Computed values

- anosovite-type Ta3N5: revPBE volume per atom 13.1 Å3/atom; vs experiment: volume = 12.82 Å³/atom (diffraction)
- ZnCdSeTe (Pmm2, orthorhombic): DFT (PBEsol) volume per atom 27.8 Å3/atom
- Cd3SnSe2Te2 (Pmmm, orthorhombic): PET-MAD-S 1.6 (machine-learned potential) volume per atom 26.6 Å3/atom
- Co3Ni3P2As4 (Cm), -0.8% biaxial strain in the (010) plane: DFT (PBEsol) volume per atom 12.8 Å3/atom
- rock-salt InN: SevenNet-l3i5 (machine-learned potential) volume per atom 13.1 Å3/atom; vs experiment: InN (P63mc): volume = 15.39 Å³/atom (diffraction)
- Pb2ZrSnO6 (Pmm2): SevenNet-0 (machine-learned potential) volume per atom 14.7 Å3/atom
- HfNbN2 (P3m1, trigonal): MACE-MPA-0 (machine-learned potential) (remark: doubtful: it relaxed to a cell whose proportions differ from the given one's by over 8%) volume per atom 13.7 Å3/atom
- AlGaPAs (Pmc21), at 1.5 GPa: DFT (PBEsol) volume per atom 21.1 Å3/atom
- GaAl2BP4 (Pm), +1% biaxial strain in the (001) plane: DFT (PBE) volume per atom 18.6 Å3/atom
- InGaAlN3 (Cm, monoclinic), uniaxial strain ∥ [100]: -1.2%: PET-MAD-S 1.6 (machine-learned potential) volume per atom 12.2 Å3/atom
- Mo3ReS8 (Pmm2), +1% biaxial strain in the (010) plane: PBE+D3(BJ) volume per atom 17.4 Å3/atom
- In2GaAlSe6 (P-6m2, hexagonal): PBEsol+D3 volume per atom 24.4 Å3/atom
- KLiTe2 (P63/mmc), at 2 GPa: DFT (PBE) volume per atom 32.3 Å3/atom
- Zn4GeSiO8 (P3m1): DFT (PBEsol) volume per atom 10.9 Å3/atom
- FePtNi2 (Pmm2, orthorhombic): DFT (PBEsol) volume per atom 12.0 Å3/atom
- chalcopyrite CuGaSe2 (I-42d): MACE-MPA-0+D3(BJ) (machine-learned potential) volume per atom 21.8 Å3/atom; vs experiment: volume = 21.76 Å³/atom (293 K, diffraction)
- GeS2 (Pa-3, cubic): DFT-LDA volume per atom 17.3 Å3/atom; vs experiment: GeS2 (I-42d): volume = 22.88 Å³/atom (diffraction)
- ScGaO3 (P63/mmc, hexagonal): DFT (PBE) volume per atom 11.5 Å3/atom
- TaWS4 (P-6m2, hexagonal): PBE+D3(BJ) volume per atom 18.1 Å3/atom
- WMoO6 (Amm2, orthorhombic), ε_biax = +1% in the (001) plane: revPBE volume per atom 15.0 Å3/atom
- Cd2AsCl (P3m1, trigonal), uniaxial strain ∥ [0001]: +2%: PW91 volume per atom 31.4 Å3/atom
- wurtzite GaP (P63mc, hexagonal), ε_biax = +1.5% in the (0001) plane: PET-OMAD-S (machine-learned potential) volume per atom 20.6 Å3/atom; vs experiment: unstrained GaP (F-43m): volume = 20.24 Å³/atom (diffraction)
- fcc Ir: TPSS volume per atom 14.3 Å3/atom; vs experiment: volume = 14.15 Å³/atom (diffraction)
- GaB5N6 (P-62m), -0.8% biaxial strain in the (11-20) plane: rev-vdW-DF2 volume per atom 9.5 Å3/atom
- Pt7Cu (Fm-3m, cubic): EAM (force field) volume per atom 14.5 Å3/atom; vs experiment: volume = 14.77 Å³/atom (diffraction)
- defect chalcopyrite CdGa2Se4: DFT (PBE) volume per atom 27.0 Å3/atom; vs experiment: volume = 25.28 Å³/atom (diffraction)
- CuAl (Pm-3m): DFT (PBEsol) volume per atom 12.9 Å3/atom; vs experiment: CuAl (C2/m): volume = 14.03 Å³/atom (diffraction)
- ZrCl4 (P2/c, monoclinic), ε_biax = -1.2% in the (010) plane: PET-MAD-S 1.6+D3(BJ) (machine-learned potential) volume per atom 27.0 Å3/atom; vs experiment: unstrained ZrCl4 (P2/c): volume = 27.82 Å³/atom (diffraction)
- ZrNbSi2 (Pmc21, orthorhombic): DFT (PBEsol) volume per atom 16.2 Å3/atom
- low cristobalite (SiO2): DFT (PBE) volume per atom 15.3 Å3/atom; vs experiment: volume = 14.36 Å³/atom (301 K, diffraction)
- Li2SrNb2O7 (I4/mmm, tetragonal), ε_biax = -1.5% in the (001) plane: MACE-MPA-0 (machine-learned potential) volume per atom 12.3 Å3/atom; vs experiment: unstrained Li2SrNb2O7 (I4/mmm): volume = 11.76 Å³/atom (diffraction)
- Sn2SSe (Pmm2, orthorhombic), ε_biax = -1% in the (001) plane: DFT (PBE) volume per atom 26.5 Å3/atom